Compound & Space group & Case & Theory & Result & experimental value \\
\hline
Ta3Si2N6 & R-3m & - & r2SCAN+D4 & formation energy -1.23 eV/atom & - \\
tetragonal CuAu$_{3}$Ga$_{2}$Al$_{2}$Te$_{8}$ & P$\bar{4}$ & - & r2SCAN's bands fitted to HSE06's (with spin-orbit coupling) & band gap of the bands used, in HSE06 with spin-orbit coupling 0.78 eV & - \\
monoclinic Sm$_{2}$GeO$_{5}$ & C2/c & - & r2SCAN meta-GGA & shear modulus 50 GPa; Young's modulus 122 GPa & - \\
monoclinic Zn$_{3}$TeS$_{2}$ & Cc & - & phonons at Γ and the response to a field (r2SCAN) & static permittivity, as AMSET was given it 9.6; polar phonon's effective energy 36 meV & - \\
triclinic Ni$_{15}$O$_{16}$ & P$\bar{1}$ & (010) surface plane & r2SCAN meta-GGA & surface energy 1.56 J/m2 & - \\
WO3 & R-3c & - & HSE06 hybrid DFT & calculated band gap 2.15 eV & WO3 (monoclinic, P21/c): band gap = 2.61 eV (powder, UV-vis diffuse reflectance) \\
monoclinic Cs$_{6}$K$_{4}$Pd$_{3}$Pt$_{2}$C$_{10}$ & C2/m & - & r2SCAN meta-GGA & bulk modulus 36 GPa & - \\
cubic LaRu$_{3}$C & Pm$\bar{3}$m & (111) surface plane & r2SCAN+rVV10 & surface energy 2.13 J/m2 & - \\
InZn$_2$PSe$_2$ & P3m1 & temperature: 300 & HSE06 hybrid DFT & lattice thermal conductivity along c at 300 K by the Boltzmann equation in HSE06 12.59 W/(m K) & - \\
tetragonal Zr$_{3}$RuC & P4/mmm & (113) surface plane & DFT (PBEsol) & work function 3.06 eV & - \\
orthorhombic Y$_{3}$Pd$_{7}$Au$_{2}$ & Cmmm & spin-orbit: if heavy & the Boltzmann equation for a metal (r2SCAN, scaled by Ziman's formula, with PBEsol's spin-orbit correction) & phonon-limited resistivity at 77 K by Ziman's formula in r2SCAN, with any correction for spin-orbit coupling 1.16 μΩ cm & - \\
HfBeB & P-6m2 & - & r2SCAN meta-GGA & calculated band gap 0.00 eV & - \\